| compound | space group | case | method | result | expt. |
|---|---|---|---|---|---|
| HfY7La7BaO24 | P1, No. 1 | - | r²SCAN | V/N 15.2 Å³/atom | - |
| LiTe3 | Im-3m, No. 229 | - | r²SCAN+rVV10 | V/N 28.4 Å³/atom | LiTe3 (P-3c1): volume 29.25 Å³/atom (diffraction) |
| Cr3Cs2Te4 | C2/c, No. 15 | temperature: 300 | r²SCAN | Γ_4ph/Γ_total of heat-carrying phonons at 300 K (r2SCAN, BTE) 19.2 %; κ-weighted median phonon MFP (r2SCAN, BTE, 300 K) 8.5 nm | - |
| NbRhO4 | I4_1md, No. 109 | temperature: 300 | HSE | component of the lattice thermal conductivity tensor along c at 300 K (DFT-HSE06, BTE) 9.85 W m⁻¹ K⁻¹ | - |